As measured, Ta5Si3 (I4/mcm) has a volume of 15.76 Å³/atom (diffraction). Calculations on alpha-pentatantalum trisilicide (space group I4/mcm, no. 140) with PBE yield an atomic volume of 16.0 Å³/atom. As measured, RbF (Fm-3m) has a volume of 22.43 Å³/atom (diffraction). Calculations on rock salt rubidium fluoride (space group Fm-3m, no. 225) with HSEsol yield an atomic volume of 21.8 Å³/atom. Calculations on Fe2P-type Pt2Ge with HSE06 yield an atomic volume of 15.3 Å³/atom. Experiment gives Pb3(B3O7)(NO3) (Pnma) a volume of 13.46 Å³/atom (293 K, diffraction). With revPBE, we obtain for orthorhombic Pb3(B3O7)(NO3) (space group Pnma, no. 62) (remark: it relaxed far from the starting structure) an atomic volume of 15.5 Å³/atom.